Simulation summary

| Formula | Symmetry | Method | Result | expt. |
|---|---|---|---|---|
| Fr3NiCl5 | P21/m | r²SCAN+U | calculated smallest direct gap 3.19 eV | - |
| CsNbF6 (cesium hexafluoroniobate) | F-43m | HSE06 | volume 26.4 Å^3/atom | CsNbF6 (R-3): volume = 18.22 Å³/atom (diffraction) |